Computed values

According to r2SCAN, tetragonal zirconia has a bulk modulus of 189 GPa. When ZrO2 (P21/c) is measured, the bulk modulus is 159 GPa (powder, 298 K, synchrotron X-ray diffraction under hydrostatic pressure).

According to r2SCAN, monoclinic dithallium tritelluride in Cc has a bulk modulus of 17 GPa.

According to r²SCAN+U, triclinic lithium manganese oxide Li<sub>5</sub>Mn<sub>6</sub>O<sub>12</sub> in P1 has a bulk modulus of 103 GPa.

According to r²SCAN+rVV10, cubic thallium palladium fluoride Tl<sub>2</sub>PdF<sub>6</sub> in Fm-3m has a bulk modulus of 28 GPa.

At the r2SCAN level, Li4Ca2MgSi2N6 in C2/m shows a bulk modulus of 109 GPa.

At the r²SCAN+rVV10 level, I-copper tungsten sulfide shows a bulk modulus of 32 GPa.

At the r2SCAN level, tetragonal technetium phosphide Tc<sub>3</sub>P in I-42m shows a bulk modulus of 273 GPa.

At the r2SCAN level, tetragonal lithium tungsten oxide Li<sub>4</sub>WO<sub>5</sub> in I4 shows a bulk modulus of 77 GPa.

According to r2SCAN, teepleite (Na<sub>2</sub>[B(OH)<sub>4</sub>]Cl) has a bulk modulus of 37 GPa.

At the r2SCAN level, trigonal calcium zinc nitride CaZn<sub>2</sub>N<sub>2</sub> in P-3m1 shows a bulk modulus of 134 GPa.

According to r2SCAN, orthorhombic Ca<sub>2</sub>Zn<sub>7</sub>Ga intermetallic in Amm2 has a bulk modulus of 64 GPa.

At the r²SCAN+rVV10 level, cubic BaSrHfSnO<sub>6</sub> in F-43m shows a bulk modulus of 173 GPa.

At the r²SCAN+rVV10 level, RbHfSe2 in P-3m1 shows a bulk modulus of 52 GPa.

According to r2SCAN, monoclinic K<sub>1.5</sub>Na<sub>0.5</sub>CrO<sub>4</sub> has a bulk modulus of 35 GPa.

At the r²SCAN+rVV10 level, trigonal bismuth tin telluride Bi<sub>2</sub>Sn<sub>2</sub>Te<sub>5</sub> in P-3m1 shows a bulk modulus of 34 GPa.

According to r2SCAN, orthorhombic tantalum palladium selenide Ta<sub>2</sub>Pd<sub>3</sub>Se<sub>8</sub> in Pbam has a bulk modulus of 25 GPa.

At the r2SCAN level, orthorhombic Tb<sub>4</sub>Zn<sub>3</sub>Al intermetallic in Pmmm shows a bulk modulus of 65 GPa.

At the r2SCAN level, cubic ordered Mg<sub>0.75</sub>Hg<sub>0.25</sub>Te in P-43m shows a bulk modulus of 38 GPa.

At the r2SCAN level, hexagonal Sr<sub>2</sub>Zn<sub>3</sub>Al intermetallic in P-6m2 shows a bulk modulus of 40 GPa.

According to r2SCAN, monoclinic titanium tantalum carbide TiTa<sub>5</sub>C<sub>4</sub> in C2/m has a bulk modulus of 264 GPa.

At the r²SCAN+rVV10 level, tetragonal lithium copper indium selenide LiCuIn<sub>2</sub>Se<sub>4</sub> in I-4 shows a bulk modulus of 49 GPa.

According to r2SCAN, orthorhombic calcium titanium nitride CaTi<sub>2</sub>N<sub>3</sub> in Immm has a bulk modulus of 180 GPa.

At the r2SCAN level, tetragonal ordered In<sub>0.5</sub>Al<sub>0.5</sub>N in I-42d shows a bulk modulus of 173 GPa.

According to r2SCAN, tetragonal Na<sub>2</sub>CdSiO<sub>4</sub> in I-42m has a bulk modulus of 86 GPa.

At the r²SCAN+rVV10 level, Hg2SeS in P3m1 shows a bulk modulus of 56 GPa.

At the r2SCAN level, Cd2V2O7 in C2/m shows a bulk modulus of 95 GPa.

At the r2SCAN level, monoclinic GeNb<sub>5</sub>Se<sub>8</sub> in C2/m shows a bulk modulus of 71 GPa.

At the r2SCAN level, triclinic MnV<sub>2</sub>TeO<sub>7</sub> in P-1 shows a bulk modulus of 70 GPa.

According to PBEsol, hexagonal HfBe<sub>2</sub> intermetallic in P6/mmm has a bulk modulus of 132 GPa.

At the PBEsol level, hexagonal Zr<sub>5</sub>Sb<sub>3</sub>O in P6<sub>3</sub>/mcm shows a bulk modulus of 137 GPa.

At the r2SCAN level, rhombohedral Sr<sub>6</sub>CaSn(BO<sub>3</sub>)<sub>6</sub> in R-3 shows a bulk modulus of 80 GPa.

According to r2SCAN, perovskite samarium scandate has a bulk modulus of 177 GPa.